Calculated properties

HSE gives the Pt-Au-Zn compound Pt₂AuZn₃ (P4/mmm) an elastic stiffness c33 of 167.4 GPa, an elastic stiffness c44 of 57.42 GPa, a VRH Poisson's ratio of 0.367, a longitudinal sound speed in the polycrystalline material of 3.845 km/s, a polycrystalline shear wave velocity of 1.762 km/s and an elastic Debye temperature θD of 240.5 K. AM05 gives MoV₂C₂ (molybdenum vanadium carbide) (R-3m) (using the ZrV₂C₂ cell parameters) a D(E) averaged from about 0.2 eV below to about 0.2 eV above EF of 0.880 states/eV per atom. r²SCAN predicts that MnZn₃O₄ (manganese zinc oxide) (P-43m) has a D(E) averaged from about 0.4 eV below to about 0.4 eV above EF of 0.228 states/eV per atom, a spin polarization ratio near the Fermi energy of 99.68 %, a maximum zone-centre phonon frequency ω_max of the modelled cell of 532.2 cm⁻¹, a largest atomic spin magnetic moment of 4.160 μB and a ΔH_mix relative to ZnO (F-43m) and MnO (F-43m) of -10.52 meV per atom. r²SCAN predicts that Mg₂ZnO₃ (magnesium zinc oxide) (P-3m1) has a computed E_gap of 3.90 eV. WC gives D03 Fe₃Ge (+3% biaxial strain parallel to (110), zero out-of-plane strain) a net magnetization of 1.54 μ_B/atom. When unstrained Fe3Ge (Fm-3m) is measured, the saturation moment per atom is 1.323 μB (saturation magnetisation). LDA predicts that InSnSb (indium tin antimonide) (P3m1) has a ΔHf of -0.02 eV atom⁻¹. SCAN+rVV10 gives ZrPtSSe₃ (P3m1) a volume per atom of 22.9 Å^3/atom. optB86b-vdW gives the Ti-Zr compound TiZr₂ (I4/mmm) a D(E) averaged from about 0.2 eV below to about 0.2 eV above EF of 1.495 states/eV per atom and a Fermi velocity averaged over the Fermi surface of 2.767 10⁵ m/s. SevenNet-0 (machine-learned potential) predicts that the Ag-Ni compound Ag₄Ni (C2/m) has a volume per atom of 16.5 Å^3/atom. r²SCAN predicts that hexagonal barium bromide has a mean electronic dielectric constant ε∞ of 3.454, an orientationally averaged refractive index in the long-wavelength limit of 1.859 and a double refraction (ne − no) of -0.025. When BaBr2 (Pnma) is measured, the refractive index is 1.75 (at 589 nm, 298 K). r²SCAN gives Ba₄PoTe₃ (Pm-3m) (+2.4% biaxial strain parallel to (001), zero out-of-plane strain) (remark: without LO-TO splitting) a highest optical phonon frequency at Γ of 96 cm⁻¹. GGA-PBEsol predicts that Ta₃Si₂ (tantalum silicide) (P4/mbm) has a B0 of 223 GPa. AM05 predicts that InGa2AlSb3As (P1) (remark: doubtful: it includes the strain energy of another functional's geometry) has a ΔH_mix relative to In₃AlSb₃As (Cm) and Ga₃AlSb₃As (Cm) of 5.084 meV per atom. PET-MAD-S 1.6 (machine-learned potential) gives the Au-Ga compound AuGa (P2₁/m) (remark: doubtful) a volume per atom of 17.7 Å^3/atom. Measurements on AuGa (Pnma) find a volume of 17.14 Å³/atom (diffraction). r²SCAN predicts that NbMoN₂ (niobium molybdenum nitride) (Pmc2₁) has a λ of 0.617 and an electron mean free path (EMFP) at 300 K of 4.712 nm. GGA-PBEsol gives InAl4As4Sb (I-4m2) (remark: doubtful) a mean electronic dielectric constant ε∞ of 11.03 and an orientationally averaged refractive index in the long-wavelength limit of 3.321. r²SCAN predicts that CdIn₄Bi₄S (cadmium indium bismuth sulfide) (R3m) has a ΔHf of -0.17 eV atom⁻¹. r²SCAN gives Tl2HSeBr (P21/m) (-1.2% biaxial strain in the (001) plane) a strain-induced change in total energy of 0.505 meV per atom and an avg. in-plane stress (+ = tension) of -0.247 GPa. optB86b-vdW predicts that HfTaB₄ (hafnium tantalum boride) (Immm) has a ΔHf of -0.87 eV atom⁻¹. GAM predicts that Y₃SeS₂ (P-3m1) has a ΔHf of -1.38 eV atom⁻¹. PBEsol+SOC predicts that Ni3Cu2 (R-3m) (at 8 GPa) has a D(E) averaged from about 0.2 eV below to about 0.2 eV above EF of 1.141 states/eV per atom, a largest atomic spin magnetic moment of 0.472 μB and a maximum absolute local orbital moment of 0.036 μB. GGA-PBEsol gives NbAs (I41md) (+1% biaxial strain in the (110) plane) a strain-induced change in total energy of 3.954 meV per atom and an avg. in-plane stress (+ = tension) of 3.743 GPa. SevenNet-0 (machine-learned potential) gives BaCaAu₄Si₄ (barium calcium gold silicide) (Cmmm) a ΔHf of -0.48 eV atom⁻¹. r²SCAN predicts that K₂YBiTe₄ (potassium yttrium bismuth telluride) (P2/m) (remark: doubtful) has an electron effective mass of 0.25 m0. r²SCAN gives Na₂SnBr₄ (sodium tin bromide) (Cmmm) an electron effective mass of 0.57 m0. PET-OMat-S (machine-learned potential) predicts that cadmium diphosphide (Pna2₁) has a volume per atom of 24.0 Å^3/atom. In the lab, CdP2 (Pna21) shows a volume of 23.07 Å³/atom (diffraction). r2SCAN-L predicts that tungsten monosulfide (P-6m2) has a ΔHf of 0.17 eV atom⁻¹. r2SCAN+SOC gives In₂GaAlAs₃P (Cm) a computed E_gap of 0.88 eV. HSE gives the La-Co-Al compound LaCoAl₅ (P4/mmm) (P = 3 GPa) a min. optical phonon freq. at Γ (imag. as negative) of 147.1 cm⁻¹. r²SCAN predicts that Pb₂Hg₄Se₃S₃ (P1) (biaxially strained by +3% in the (001) plane) has a volume per atom of 30.3 Å^3/atom. r²SCAN predicts that NbRu2Al (Fm-3m) (+1% biaxial strain in the (001) plane) has a volume per atom of 14.8 Å^3/atom. In the lab, unstrained NbRu2Al (Fm-3m) shows a volume of 14.43 Å³/atom (diffraction). r²SCAN gives cubic double perovskite strontium aluminum tantalate (+2.4% axial strain in the [001] direction) a strain-induced change in total energy of 4.968 meV per atom and a uniaxial stress σ (positive in tension) of 5.402 GPa.